First-principles data

PET-MAD-S 1.6 (machine-learned potential) gives ScAg5Si [P4/mmm] (remark: doubtful: it relaxed to a cell whose proportions differ from the given one's by over 8%) an atomic volume of 18.5 A^3/atom.
r²SCAN predicts that Ta3ZrVN5 [P3m1] has an atomic volume of 10.6 A^3/atom.
HSE06 gives monoclinic Sr2MnZnO2Se2 [Cm] an atomic volume of 21.2 A^3/atom.
HSE06 predicts that orthorhombic ordered PtSi0.25Ge0.75 [Pmm2] has an atomic volume of 20.0 A^3/atom.
PBEsol gives Mg4Zn4Se3S5 [P1] an atomic volume of 22.1 A^3/atom.
PBEsol predicts that orthorhombic ordered Co2Hf0.5Zr0.5Si2 [Cmmm] has an atomic volume of 13.1 A^3/atom.
PBEsol predicts that orthorhombic Mg-Rh-Ga compound Mg3RhGa2 [Immm] has an atomic volume of 17.7 A^3/atom.
PET-MAD-S 1.6 (machine-learned potential) gives monoclinic Cd4Hg2Se2TeS3 [C2] (2 GPa) an atomic volume of 27.3 A^3/atom.
r²SCAN gives WAs2 [P6422] an atomic volume of 16.2 A^3/atom.
HSE06 predicts that GeS2 [Pnnm] has an atomic volume of 22.3 A^3/atom. Experiment gives GeS2 (I-42d) a volume of 22.88 Å³/atom (diffraction).
MACE-MPA-0 (machine-learned potential) predicts that tetragonal Co-Zn compound Co3Zn [P4/mmm] has an atomic volume of 11.7 A^3/atom.
r²SCAN gives YZn3Ni2 [Cmmm] an atomic volume of 15.1 A^3/atom.
EAM (force field) gives L12 Ni3Co an atomic volume of 11.0 A^3/atom.
Stillinger-Weber (force field) predicts that tetragonal ordered Cd0.6Hg0.4Te [I-4m2] has an atomic volume of 33.9 A^3/atom.
r²SCAN gives orthorhombic ordered Cd0.5Mg0.5S0.75Se0.25 [Pmm2] an atomic volume of 24.8 A^3/atom.
B3LYP gives In2Ga2AlAs2Sb3 [Cm] an atomic volume of 30.0 A^3/atom.
EAM (force field) predicts that triclinic W-Ta compound WTa2 [P-1] has an atomic volume of 17.2 A^3/atom.
EAM (force field) gives orthorhombic Ti-W-Ni-Pd compound Ti6W3NiPd2 [Immm] an atomic volume of 16.6 A^3/atom.
rVV10 gives Hf2SnSe4Te2 [P3m1] an atomic volume of 28.4 A^3/atom.
HISS+SOC gives Zr2Ga [I4/mcm] an atomic volume of 20.4 A^3/atom. Measurements on it find a volume of 20.39 Å³/atom (diffraction).
PET-MAD-S 1.6+D3(BJ) (machine-learned potential) gives Sc2InGaN4 [Cmmm] (+1.2% biaxial strain in the (100) plane) an atomic volume of 11.3 A^3/atom.
PBEsol gives tetragonal La-Sc-Ga compound LaSc2Ga3 [P4/mmm] an atomic volume of 20.4 A^3/atom.
HSEsol gives monoclinic ordered LiTlS0.5TeSe0.5 [C2] an atomic volume of 28.3 A^3/atom.
r²SCAN+SOC gives rhombohedral calcium mercury chloride (CaHgCl2) [R-3m] an atomic volume of 32.8 A^3/atom.
PBEsol gives SrSbBiO6 [P312] (+1.5% uniaxial strain along [11-20]) an atomic volume of 15.3 A^3/atom.
PET-MAD-S 1.6 (machine-learned potential) predicts that orthorhombic tantalum titanium nitride (Ta5TiN6) [Imm2] has an atomic volume of 11.3 A^3/atom.
MACE-MPA-0 (machine-learned potential) gives 3R-copper indium oxide (uniaxial [11-20] strain of +0.75%) an atomic volume of 14.5 A^3/atom. In experiments on unstrained CuInO2 (R-3m), the volume is 13.60 Å³/atom (diffraction).
PBE0 predicts that rhombohedral lutetium indium gallium nitride (Lu2In2GaN5) [R-3m] has an atomic volume of 12.2 A^3/atom.
optB86b-vdW+U gives tetragonal lanthanum silver oxide (La4Ag2O) [I4/mmm] an atomic volume of 26.9 A^3/atom.
LDA gives rhombohedral strontium lead sulfide (SrPb3S4) [R-3m] an atomic volume of 25.4 A^3/atom.
r²SCAN gives cubic nickel disilicide [Fm-3m] an atomic volume of 13.0 A^3/atom. Experimentally, NiSi2 (Fm-3m) has a volume of 13.17 Å³/atom (diffraction).
PET-MAD-S 1.6 (machine-learned potential) predicts that trigonal indium gallium antimonide (In5GaSb6) [P31m] has an atomic volume of 33.9 A^3/atom.